CrTiNbN$_{3}$ (space group P3m1, No. 156)
functional: PBE
volume: 9.7 Å3/atom

HfTiSiGe (space group Pmm2, No. 25)
functional: PBE
volume: 17.0 Å3/atom

InGa$_{3}$AlSb$_{5}$ (space group Imm2, No. 44)
functional: MACE-MPA-0 (machine-learned potential)
volume: 31.0 Å3/atom

orthorhombic perovskite KNbO$_{3}$, uniaxial strain ε = +1% along [100]
functional: PET-OMAD-S+D3(BJ) (machine-learned potential)
volume: 12.6 Å3/atom
experiment: unstrained KNbO3 (Amm2): volume = 12.94 Å³/atom (diffraction)